Ti₆Fe₇Al₁₇ [Fm3̄m] by r²SCAN => largest atomic moment 2.19 μB, magnetisation 0.05 T, size of the spin polarisation at Fermi level 24 %, lead of parallel spins over the best other order -110.1 meV per magnetic atom
Mn₂Ti₃O₈ [R3̄m] by HSE06 => largest atomic moment 4.02 μB, magnetisation 0.00 T, lead of parallel spins over the best other order -11 meV per magnetic atom
Li2FeTi3O8 [R3m] by r²SCAN => largest atomic moment 3.35 μB, magnetisation 0.00 T, size of the spin polarisation at Fermi level 0.00 %, lead of parallel spins over the best other order -8 meV per magnetic atom
LiLa₁₂Co₆ [Im3̄] by r²SCAN => largest atomic moment 0.93 μB, magnetisation 0.01 T, size of the spin polarisation at Fermi level 4 %, lead of parallel spins over the best other order -16 meV per magnetic atom
Li₂Cu₅Si₄O₁₄ [P1̄] by r2SCAN+U+rVV10 => largest atomic moment 0.73 μB, magnetisation 0.00 T, lead of parallel spins over the best other order -6 meV per magnetic atom
Fe₃Pt₄Al [P4/mmm] by r²SCAN => largest atomic moment 3.33 μB, magnetisation 1.12 T, size of the spin polarisation at Fermi level 58 %, lead of parallel spins over the best other order 30.1 meV per magnetic atom
beta-Ti₃Au [Pm3̄n] by r²SCAN => largest atomic moment 0.28 μB, magnetisation 0.00 T, size of the spin polarisation at Fermi level 0.00 %, lead of parallel spins over the best other order -4 meV per magnetic atom
La₂Co₃RuGe₄ [P4̄m2] by r²SCAN => largest atomic moment 1.16 μB, magnetisation 0.00 T, size of the spin polarisation at Fermi level 0.00 %, lead of parallel spins over the best other order -14 meV per magnetic atom
MnNi₆As [P4/mmm] by r²SCAN => largest atomic moment 3.57 μB, magnetisation 0.91 T, size of the spin polarisation at Fermi level 25 %, lead of parallel spins over the best other order 33 meV per magnetic atom
MgMnTe₂ [P4̄m2] by HSE06 => largest atomic moment 4.52 μB, magnetisation 0.00 T, lead of parallel spins over the best other order -30 meV per magnetic atom
V5Se8 [C2/m] by r²SCAN => largest atomic moment 1.89 μB, magnetisation 0.40 T, size of the spin polarisation at Fermi level 100 %, lead of parallel spins over the best other order 14 meV per magnetic atom
La₂NiRhO₆ [P2₁/c] by r2SCAN+U => largest atomic moment 1.65 μB, magnetisation 0.00 T, lead of parallel spins over the best other order -3 meV per magnetic atom
FeCo [R3̄m] by r²SCAN => largest atomic moment 2.99 μB, magnetisation 2.38 T, size of the spin polarisation at Fermi level 57 %, lead of parallel spins over the best other order 225 meV per magnetic atom; vs lab value: FeCo (Pm-3m): ordered moment 2.9 μB (for Fe); FeCo (phase not stated): saturation magnetisation 2.4 T (Permendur, nominal 50% Co 50% Fe)
Mn2O3 [Pbca] by r2SCAN+U => largest atomic moment 3.43 μB, magnetisation 1.76 T, lead of parallel spins over the best other order 10 meV per magnetic atom; vs lab value: ordered moment 4.2 μB (for Mn, 2 K, neutron powder diffraction)
YFeO₃ [P6₃/mmc] by r²SCAN => largest atomic moment 3.71 μB, magnetisation 0.00 T, lead of parallel spins over the best other order -222 meV per magnetic atom; vs lab value: YFeO3 (orthoferrite, Pnma): saturation magnetisation 0.0105 T (single crystal)
Li₄Fe₃GaO₈ [R3̄m] by r²SCAN => largest atomic moment 3.91 μB, magnetisation 0.00 T, lead of parallel spins over the best other order -10 meV per magnetic atom
monoclinic Cr3Se4 [C2/m] by r2SCAN+rVV10 => largest atomic moment 3.36 μB, magnetisation 0.85 T, size of the spin polarisation at Fermi level 100 %, lead of parallel spins over the best other order 22 meV per magnetic atom; vs lab value: ordered moment 4 μB (for Cr, 4.2 K, Cr I site)
Y3ThFe8 [R3m] by r²SCAN => largest atomic moment 2.61 μB, magnetisation 0.89 T, size of the spin polarisation at Fermi level 65 %, lead of parallel spins over the best other order 74 meV per magnetic atom
ScVO3 [Ibca] by r2SCAN+U+rVV10 (remark: the magnetic order is undecided) => largest atomic moment 1.55 μB, magnetisation 0.42 T, lead of parallel spins over the best other order 0.0 meV per magnetic atom
Fe₂Ir [I4/mmm] by r²SCAN => largest atomic moment 3.13 μB, magnetisation 2.08 T, size of the spin polarisation at Fermi level 40 %, lead of parallel spins over the best other order 91 meV per magnetic atom
La3Tl [Pm-3m] by r²SCAN (remark: the magnetic order is undecided) => largest atomic moment 0.23 μB, magnetisation 0.09 T, size of the spin polarisation at Fermi level 17 %, lead of parallel spins over the best other order 3 meV per magnetic atom
Ti₂Mn [I4/mmm] by r²SCAN => largest atomic moment 0.62 μB, magnetisation 0.30 T, size of the spin polarisation at Fermi level 57 %, lead of parallel spins over the best other order -27 meV per magnetic atom
MnCoAl₅ [Cmcm] by PBEsol => largest atomic moment 1.07 μB, magnetisation 0.00 T, size of the spin polarisation at Fermi level 0.00 %, lead of parallel spins over the best other order -21 meV per magnetic atom
LiNiO₂ [C2/m] by r²SCAN (remark: the magnetic order is undecided) => largest atomic moment 0.82 μB, magnetisation 0.00 T, lead of parallel spins over the best other order -1 meV per magnetic atom
Cu₂MnGeTe₄ [I4̄2m] by r²SCAN => largest atomic moment 4.34 μB, magnetisation 0.00 T, lead of parallel spins over the best other order -13 meV per magnetic atom
Gd₃As₂Te [C2/m] by r²SCAN (remark: the magnetic order is undecided) => largest atomic moment 7.04 μB, magnetisation 0.00 T, size of the spin polarisation at Fermi level 0.00 %, lead of parallel spins over the best other order -12 meV per magnetic atom
Cu₃NiCr₈S₁₆ [R3m] by r²SCAN => largest atomic moment 2.70 μB, magnetisation 0.48 T, size of the spin polarisation at Fermi level 69 %
Ti₆PtIn [Fm3̄m] by r²SCAN (remark: the magnetic order is undecided) => largest atomic moment 0.59 μB, magnetisation 0.00 T, size of the spin polarisation at Fermi level 0.00 %, lead of parallel spins over the best other order -11 meV per magnetic atom
Cu₅O₂(PO₄)₂ [P1̄] by r²SCAN => largest atomic moment 0.66 μB, magnetisation 0.00 T, lead of parallel spins over the best other order -22.6 meV per magnetic atom
RbCoH3 [P63/mmc] by r²SCAN => largest atomic moment 0.95 μB, magnetisation 0.00 T, size of the spin polarisation at Fermi level 0.00 %, lead of parallel spins over the best other order -1 meV per magnetic atom
Rb12Au5Bi [Immm] by r²SCAN (remark: the magnetic order is undecided) => largest atomic moment 0.10 μB, magnetisation 0.02 T, size of the spin polarisation at Fermi level 28 %
Fe₂Pt [I4/mmm] by r²SCAN => largest atomic moment 3.06 μB, magnetisation 1.89 T, size of the spin polarisation at Fermi level 73 %, lead of parallel spins over the best other order 14 meV per magnetic atom